Computed values

At the DFT-r2SCAN level, V2MnSb3 in P63/mmc shows a largest atomic moment of 3.51 μB, a magnetisation of 0.00 T, a size of the spin polarisation at Fermi level of 0.0 % and a lead of parallel spins over the best other order of -23 meV per magnetic atom.
According to DFT-PBE, Ti₂ReFe in Fm-3m has an energy of formation of -0.37 eV per atom.
According to HSE06 with spin-orbit coupling, chalcopyrite TlAgTe₂ has a theoretical band gap of 0.00 eV. When TlAgTe2 (phase not stated) is measured, the band gap is 0.6 eV.
At the DFT-HSE06 level, CaMnF₄ in I4₁/amd shows a theoretical band gap of 6.32 eV.
At the r²SCAN+U fit to orders level, K₃MoAsF₅ in P-1 (transition: Néel) shows a Curie-Weiss temperature by the fit to orders of -267 K.
According to r²SCAN+D4, (C4H14N2)(ClO4)2 in C2/m has a density of 1.74 g/cm³ and an energy above competing phases of 650 meV/atom.
According to a Pourbaix diagram (r²SCAN+U, with tabulated energies of ions and oxides), potassium ferrite in P2₁2₁2₁ (pH: 7) has a driving force to decompose in water at pH 7 and 1.23 V of 0.33 eV per atom, a share of its atoms other than O and H that dissolve or leave as gas at pH 7 and 1.23 V of 50 % and a volume of the solids with oxygen that it turns into at pH 7 and 1.23 V, over its own of 0.4.
At the r²SCANh level, LaAgO₂ in Pnma shows a theoretical band gap of 3.21 eV.
At the DFT-r2SCAN level, CsCuMoSe₄ in I-4 shows an energy of formation of -0.77 eV per atom.
According to r²SCAN+rVV10, EuCdSb₂ in I4/mmm has a largest atomic moment of 6.85 μB, a magnetisation of 0.00 T, a size of the spin polarisation at Fermi level of 0.0 % and a lead of parallel spins over the best other order of -15 meV per magnetic atom.
At the DD-RSH-CAM with spin-orbit coupling level, tellurium dioxide in P3₁21 shows a theoretical band gap of 4.49 eV. Experiment gives TeO2 (α, P41212) an optical gap of 3.75 eV.
At the r²SCAN+U level, LiCr₂F₆ in Pc shows a density of 3.67 g/cm³ and an energy above competing phases of 6 meV/atom.
At the DFT-r2SCAN level, cupric oxide in P6₄22 shows a largest atomic moment of 0.53 μB, a magnetisation of 0.00 T and a lead of parallel spins over the best other order of -87.3 meV per magnetic atom. When CuO (C2/c) is measured, the ordered moment is 0.65 μB (for Cu).
At the r²SCAN+rVV10 level, Mg₄Bi₃ in I-43d shows a density of 6.71 g/cm³, a cohesive energy of 2.35 eV/atom and a states at Fermi level of 0.633 per eV per atom.
At the DFT-PBE level, cubic perovskite strontium ferrate(IV) in Pm-3m shows a density of 5.61 g/cm³, an energy above competing phases of -15 meV/atom, a cohesive energy of 5.17 eV/atom and a states at Fermi level of 0.22 per eV per atom. When SrFeO3 (Pm-3m) is measured, the density is 5.488 g/cm³ (perovskite, from unit-cell volume).
According to DFT-r2SCAN, CaH(NH₂) in P2₁2₁2₁ has an energy of formation of -0.63 eV per atom.
At the DFT-r2SCAN level, PbAu₂O₄ in I4₁/a shows a volume of 14.3 Å³ per atom.
At the G0W0 from r²SCAN level, Ca₆WMoO₁₂ in R-3 shows a theoretical excess of the least direct gap over the band gap by G0W0, before the exciton of 0.00 eV.
At the r²SCAN+rVV10 level, CsBaBi in F-43m shows a density of 4.92 g/cm³ and a cohesive energy of 2.62 eV/atom.
According to DFT-HSE06, La2PdPtBi2 in R3m has a theoretical least direct gap of 0.21 eV, a density of 10.05 g/cm³ and an energy above competing phases of 0 meV/atom.
At the DFT-PBE level, Ca₃BiN in P6₃/mmc (spin-unpolarized) shows an energy of formation of -0.98 eV per atom.
According to DFT-r2SCAN, RbHoCl₄ in P2/c has a density of 3.15 g/cm³ and an energy above competing phases of 34 meV/atom.
At the DFT-r2SCAN level, K2MnS6 in R-3 shows a volume of 22.0 Å³ per atom.
At the DFT-HSE06 level, Ba3ZnTa2O9 in P-3m1 shows an energy of formation of -2.92 eV per atom.